First-principles data

When NiCu4Zn (space group P-6, No. 174) is calculated with r2SCAN, the bulk elastic modulus is 164 GPa.
We ran r2SCAN on the (0001) surface plane of Mo2N (space group P6_3/mmc, No. 194) and found that its WF is 5.57 eV. Measurements on Mo2N (phase not stated) find a work function of 5.33 eV.
When Ag3GeO4 (space group P-43n, No. 218) is calculated with r2SCAN, the elastic shear modulus is 22 GPa and the tensile modulus is 61 GPa.
We ran r²SCAN+rVV10 on the (20-1) surface plane of Bi2AsS2 (space group C2/m, No. 12) and found that its specific surface energy is 0.33 J m-2.
When the (110) surface plane of Nb2Pt3S8 (space group Pbam, No. 55) is calculated with r²SCAN+rVV10, the E_vac − E_VBM is 5.58 eV.
When Na2ZnSiO4 (space group Pc, No. 7) is calculated with r²SCAN+rVV10, the volume is 12.3 Å³/atom. Measurements on it find a volume of 12.51 Å³/atom (diffraction).
We ran the study of a defect (r²SCAN, against HSE06's band edges) on a H_i center in LiInO2 (space group R-3m, No. 166) and found that its defect formation energy at mid-gap under the most favorable growth conditions is -0.21 eV.
When KB5C (space group P3_1, No. 144) is calculated with r2SCAN, the net spin moment is 0.00 μ_B/atom.
When CuVMoO6 (space group P-1, No. 2) is calculated with r²SCAN+U+rVV10, the ρ_calc is 4.96 g/cm^3 and the E_compound − E_competing phases is 20 meV per atom.
When TlBiMoO5 (space group P-1, No. 2) is calculated with PBEsol, the volume is 18.3 Å³/atom.
We ran r²SCAN+rVV10 on KNaBi2Se4 (space group P2/m) and found that its ρ_calc is 5.82 g/cm^3, its E_compound − E_competing phases is 14 meV per atom and its E_coh per atom is 3.12 eV/atom.
When CaSi4O9 (space group C2/m, No. 12) is calculated with HSE06, the calculated band gap E_g is 6.44 eV.